Calculated properties

Q: What does DFT-r2SCAN give for ordered Zr0.25Ti0.75N (Cmmm, orthorhombic) (+1.6% isotropic strain within the (001) plane)?
A: The atomic volume is 10.4 Å³/atom.

Task: estimate the DFT-PBE result for TiCrN2 (P4/mmm).
Answer: D_calc 5.730 g cm⁻³, mean nearest-neighbor separation 2.090 Å, unit cell dimension a 2.977 Å, c lattice constant 4.181 Å and average of the 6 shortest interatomic distances from the Cr site 2.100 Å

Q: What does PBE0 give for ZnFeC2O6 (R-3, rhombohedral)?
A: The calculated band-gap energy is 0.00 eV.

Experimentally, unstrained BaTiO3 (P4mm) has an electronic permittivity of 5.8 (square of refractive index). Experimentally, unstrained BaTiO3 (orthorhombic, Amm2) has a refractive index of 2.395 (at 589 nm, least principal value).
Task: estimate the DFT-PBEsol result for barium titanium oxide (Amm2, orthorhombic) (-1.5% isotropic strain within the (010) plane).
Answer: lowest optical-branch frequency at the BZ center (negative for an imaginary mode) 139.9 cm^-1, average electronic part of the relative permittivity 6.265 and directionally averaged long-wavelength refractive index 2.503

Q: What does DFT-PBEsol give for NaLiTa2O6 (R3)?
A: The average electron effective mass is 2.39 mₑ.

Q: What does DFT-PBE give for NaAgClBr (R3m, rhombohedral) (+3% isotropic strain within the (0001) plane)?
A: The strain along the (0001) plane normal is -3.389 %.

As measured, CaTiO3 (Pnma) has an electronic permittivity of 6 (from n squared). As measured, CaTiO3 (orthorhombic, Pnma) has a refractive index of 2.33 (at 589 nm). As measured, CaTiO3 (perovskite, Pnma) has a size of the birefringence of 0.017 (at 589 nm).
Q: What does RPBE+U give for calcium titanium oxide (P4mm, tetragonal) (remark: doubtful: it relaxed to a cell whose proportions differ from the given one's by over 8%)?
A: The lowest optical-branch frequency at the BZ center (negative for an imaginary mode) is 121.4 cm^-1, the average electronic part of the relative permittivity is 4.254, the directionally averaged long-wavelength refractive index is 2.062 and the n_e − n_o is -0.093.

Q: What does rev-vdW-DF2 give for BiSbSe3 (R3m, rhombohedral)?
A: The polycrystalline shear modulus in the Voigt-Reuss-Hill approximation is 22.86 GPa, the Hill-averaged Young's modulus is 56.81 GPa, the elastic stiffness constant C11 is 84.99 GPa, the elastic stiffness constant C12 is 23.65 GPa, the elastic stiffness constant C13 is 23.10 GPa and the elastic stiffness constant C33 is 41.33 GPa.

Task: estimate the PBE+U result for LiTl2NiF6 (Fm-3m, cubic).
Answer: highest spin magnetic moment among all atomic sites 1.840 Bohr magnetons

Task: estimate the PBE+D3(BJ) result for ordered In0.25Ga0.75S (P3m1, trigonal) (uniaxial [1-100] strain of +3%, laterally clamped).
Answer: strain energy per atom 5.706 meV per atom and uniaxial stress (+ tensile, − compressive) 2.786 GPa

Q: What does DFT-PBE give for K2AuAlI6 (P4/mmm, tetragonal)?
A: The unit cell dimension a is 5.762 Å, the c lattice constant is 11.90 Å, the D_calc is 4.468 g cm⁻³, the mean nearest-neighbor separation is 3.048 Å, the shortest bond length from Al to its first coordination sphere is 2.719 Å and the distance from aluminum to the furthest atom in its first coordination sphere is 2.881 Å.

Task: estimate the rev-vdW-DF2 result for Ge2SbAsTe5 (P3m1, trigonal) (-2.4% uniaxial strain parallel to [1-100]).
Answer: mean transverse normal strain 0.767 %

Q: What does MACE-MPA-0 (machine-learned potential) give for LiNiSi2 (Cmcm, orthorhombic) (remark: doubtful: it relaxed to a cell whose proportions differ from the given one's by over 8%)?
A: The atomic volume is 14.6 Å³/atom.

Task: estimate the DFT-PBEsol result for K2SbNbO6 (P4/mmm, tetragonal).
Answer: calculated band-gap energy 0.58 eV

Experiment gives SrHfO3 (Pnma) a band gap of 6.1 eV (film, spectroscopic ellipsometry).
Task: estimate the DFT-HSE06 result for cubic strontium hafnium oxide (under 3 GPa pressure).
Answer: calculated minimum direct energy gap 5.795 eV

Measurements on CdP4 (P21/c) find a volume of 20.67 Å³/atom (diffraction).
Q: What does DFT-r2SCAN give for cadmium tetraphosphide (P4_12_12, tetragonal)?
A: The atomic volume is 20.6 Å³/atom.

Q: What does PET-OMAD-S (machine-learned potential) give for ordered Si0.5Ge0.5 (P3m1, trigonal) (+1.5% [1-100]/[0001] shear strain)?
A: The strain energy per atom is 0.626 meV per atom and the shear stress σ_s is 0.617 GPa.

Q: What does rev-vdW-DF2 give for ordered W0.25Mo0.75Te2 (Imm2, orthorhombic) (-0.5% isotropic strain within the (010) plane)?
A: The unit cell dimension a is 3.517 Å, the unit-cell parameter b is 28.20 Å, the c lattice constant is 6.093 Å, the D_calc is 8.200 g cm⁻³, the mean nearest-neighbor separation is 2.729 Å and the shortest bond length from Te to its first coordination sphere is 2.728 Å.

Q: What does GLLB-SC give for ordered Hf0.75Zr0.25O2 (I-42m, tetragonal)?
A: The calculated minimum direct energy gap is 7.670 eV.

Task: estimate the DFT (LDA) result for Cd5ZnS3Se3 (P3m1, trigonal) (-0.5% isotropic strain within the (0001) plane).
Answer: strain energy per atom 0.445 meV per atom and average of the two in-plane principal stresses (tension taken as positive) -0.478 GPa

Q: What does DFT-PBE give for Hf2GeSiO8 (R3m)?
A: The atomic volume is 24.5 Å³/atom.

Task: estimate the MACE-MPA-0 (machine-learned potential) result for bct elemental tin (I4/mmm, tetragonal).
Answer: energy referenced to the white-tin (A5) structure 33.41 meV per atom

Q: What does DFT-PBEsol give for bismuth scandium oxide (R3c, rhombohedral) (under 2.5 GPa pressure)?
A: The calculated band-gap energy is 2.95 eV.

Task: estimate the DFT-PBE result for L11 PtCu (R-3m, rhombohedral) (+1% isotropic strain within the (0001) plane).
Answer: atomic volume 14.3 Å³/atom

Task: estimate the DFT-r2SCAN result for Cs2Te3 (Cmc21) (+1.5% shear strain between [100] and [010]).
Answer: hole effective mass m_h* harmonically averaged over directions 1.279 mₑ, strain energy per atom 0.238 meV per atom and shear stress σ_s 0.108 GPa

Task: estimate the PBE0 result for GeSiN2O (Cc, monoclinic) (under 4 GPa pressure).
Answer: calculated minimum direct energy gap 6.245 eV

Q: What does DFT-PBEsol give for AlSc2GaN4 (C2/m, monoclinic)?
A: The formation enthalpy is -1.38 eV per atom.

Task: estimate the PBE+D3(BJ) result for LiInF4 (R-3m, rhombohedral) (remark: doubtful).
Answer: hole effective mass m_h* harmonically averaged over directions 4.463 mₑ

Task: estimate the DFT-r2SCAN result for cubic RbPbBr3 (Pm-3m).
Answer: bulk modulus B_0 22 GPa

Q: What does WC give for ordered CoSn0.5Si0.5 (Imm2, orthorhombic) (-3% isotropic strain within the (100) plane)?
A: The density of states within about 0.4 eV of the Fermi energy is 0.656 states/eV per atom.

Q: What does DFT-PBEsol give for ZrWSi2 (Pmmm)?
A: The formation enthalpy is -0.22 eV per atom.

Q: What does DFT-PBE give for TiReS2Te2 (P-6m2, hexagonal)?
A: The density of states within about 0.2 eV of the Fermi energy is 0.911 states/eV per atom.